{"compound": "AuIn2Sn2Sb", "space_group": "R-3m", "system": "neutral In vacancy, 24-atom cell", "method": "HISS", "remark": "doubtful", "N(E) within ~0.4 eV of E_F [states/eV per atom]": 0.397}
{"compound": "As4Co2Pd2Ti3", "space_group": "Pm", "system": "Au_Pd (10-fold site), on 1 of 6 sublattice sites", "method": "r²SCAN", "N(E) within ~0.4 eV of E_F [states/eV per atom]": 0.605}
{"compound": "CuLa2Si2", "space_group": "C2/m", "system": "Sn_Si (3-fold site), on 1 of 12 sublattice sites", "method": "HSE06", "N(E) within ~0.4 eV of E_F [states/eV per atom]": 0.480}
{"compound": "B2 ruthenium monosilicide", "system": "Cd_Si, on 1 of 16 sublattice sites", "method": "r²SCAN", "N(E) within ~0.4 eV of E_F [states/eV per atom]": 0.159}
{"compound": "GaIn6", "space_group": "C2/m", "system": "neutral H_i, 28 atoms/cell", "method": "HSE06", "N(E) within ~0.4 eV of E_F [states/eV per atom]": 0.380}
{"compound": "Sr2Zn7Al", "space_group": "C222", "method": "HSE06", "N(E) within ~0.4 eV of E_F [states/eV per atom]": 0.414}
{"compound": "Au2Sn5Sr5", "space_group": "C2/m", "system": "neutral Sr_Sn (8-fold site), 36 atoms/cell", "method": "r²SCAN", "remark": "doubtful: a label or description may not fit the structure that was computed", "N(E) within ~0.4 eV of E_F [states/eV per atom]": 0.449}
{"compound": "TaCuAl6", "space_group": "P4/mmm", "method": "HSE06", "N(E) within ~0.4 eV of E_F [states/eV per atom]": 0.421}
{"compound": "AuZn5", "space_group": "P21/m", "method": "HSE12s", "N(E) within ~0.4 eV of E_F [states/eV per atom]": 0.219}
{"compound": "ordered LaSe0.25S0.75", "space_group": "Pm-3m", "method": "PBEsol", "N(E) within ~0.4 eV of E_F [states/eV per atom]": 0.511, "Hill shear modulus [GPa]": 42.17, "E_Hill [GPa]": 108.8, "maximum phonon frequency at Γ (simulation cell) [cm^-1]": 250.6, "ΔH_mix relative to LaS (Fm-3m) and LaSe (Fm-3m) [meV/atom]": 15.85, "Poisson's ratio from the Hill-averaged bulk and shear moduli": 0.290}
{"compound": "half-Heusler MnNiSb", "method": "PBEsol", "N(E) within ~0.4 eV of E_F [states/eV per atom]": 0.299, "spin polarization around the Fermi energy [%]": 70.43, "largest local spin magnetic moment μ_spin [μ_B]": 3.544, "lab value": "ordered moment 3.85 μB (for Mn, XMCD sum rules)"}
{"compound": "AgAl3Ni", "space_group": "P3m1", "method": "LDA", "N(E) within ~0.4 eV of E_F [states/eV per atom]": 0.224}
{"compound": "HfSi2Ti2", "space_group": "P4/mbm", "system": "neutral C_i, 30 atoms/cell", "method": "optB88-vdW", "N(E) within ~0.4 eV of E_F [states/eV per atom]": 0.640}
{"compound": "Cu2GeSeTe2", "space_group": "Cm", "system": "Mg_Cu, on 1 of 12 sublattice sites", "method": "PBEsol", "N(E) within ~0.4 eV of E_F [states/eV per atom]": 0.332}
{"compound": "Pt8Ti", "space_group": "I4/mmm", "system": "Ge_Pt (next to 11 Pt and 1 Ti), doped with 6.25% germanium", "method": "optB86b-vdW", "N(E) within ~0.4 eV of E_F [states/eV per atom]": 0.708}
{"compound": "Co2LuMg3Y3", "space_group": "Pm", "method": "OFR2", "N(E) within ~0.4 eV of E_F [states/eV per atom]": 0.894}
{"compound": "MgLaSb2", "space_group": "P4/nmm", "system": "neutral Mg vacancy, 32-atom cell", "method": "PBEsol", "N(E) within ~0.4 eV of E_F [states/eV per atom]": 0.404}
{"compound": "C4Ta2WZr", "space_group": "P-1", "method": "r²SCAN+rVV10", "N(E) within ~0.4 eV of E_F [states/eV per atom]": 0.344}
{"compound": "CLaRu2Zn2", "space_group": "P4/mmm", "system": "Si_C, on 1 of 4 sublattice sites", "method": "PBEsol", "N(E) within ~0.4 eV of E_F [states/eV per atom]": 0.461}
{"compound": "Sc4Cu2GaAl", "space_group": "R-3m", "system": "Zn substituting for Al, 1 in 4", "method": "r²SCAN+SOC", "N(E) within ~0.4 eV of E_F [states/eV per atom]": 0.654}
{"compound": "Ge5TeY8", "space_group": "I-4", "system": "Ni_Ge (site 1 of 2), on 1 of 10 sublattice sites", "method": "r²SCAN+rVV10", "N(E) within ~0.4 eV of E_F [states/eV per atom]": 0.563}
{"compound": "Cu7In", "space_group": "Fm-3m", "system": "Li_Cu (next to 10 Cu and 2 In), on 1 of 28 sublattice sites", "method": "r²SCAN", "N(E) within ~0.4 eV of E_F [states/eV per atom]": 0.259}
{"compound": "GeRh2SiSr", "space_group": "I4mm", "method": "LDA", "N(E) within ~0.4 eV of E_F [states/eV per atom]": 0.363}
{"compound": "ScAgGa", "space_group": "P-6m2", "system": "neutral Sc vacancy, 36-atom cell", "method": "PBEsol", "N(E) within ~0.4 eV of E_F [states/eV per atom]": 0.603}
{"compound": "CoPt3", "space_group": "Pm-3m", "system": "Pd substituting for Pt, 1 in 24", "method": "r²SCAN", "N(E) within ~0.4 eV of E_F [states/eV per atom]": 0.793, "spin polarization around the Fermi energy [%]": -18.52, "total magnetic moment per cell [μ_B]": 23.47, "largest local spin magnetic moment μ_spin [μ_B]": 2.278}
{"compound": "Pt2SbSe3", "space_group": "P-3", "system": "In substituting for Sb, 1 in 6", "method": "SG4", "N(E) within ~0.4 eV of E_F [states/eV per atom]": 0.379}
{"compound": "C3NbSe6Ta5", "space_group": "Cm", "method": "r²SCAN+D3(BJ)", "N(E) within ~0.4 eV of E_F [states/eV per atom]": 0.221, "ΔH_mix relative to Nb2CSe2 (R-3m) and Ta2CSe2 (R-3m) [meV/atom]": -2.020}
{"compound": "ordered W0.25Mo0.75S0.5Te1.5", "space_group": "Pm", "method": "mBEEF", "N(E) within ~0.4 eV of E_F [states/eV per atom]": 0.297}
{"compound": "LaRh9Sc2", "space_group": "C2/m", "method": "HSE12", "N(E) within ~0.4 eV of E_F [states/eV per atom]": 0.561}
{"compound": "LaSi4Sr", "space_group": "I-4m2", "method": "optB88-vdW", "N(E) within ~0.4 eV of E_F [states/eV per atom]": 0.328}
{"compound": "Co2Sn13", "space_group": "P-1", "system": "Pb_Sn (site 1 of 7), on 1 of 26 sublattice sites", "method": "HSEsol", "N(E) within ~0.4 eV of E_F [states/eV per atom]": 0.317}
{"compound": "AuIn4Pd", "space_group": "P4/mmm", "method": "r²SCAN-L", "N(E) within ~0.4 eV of E_F [states/eV per atom]": 0.374}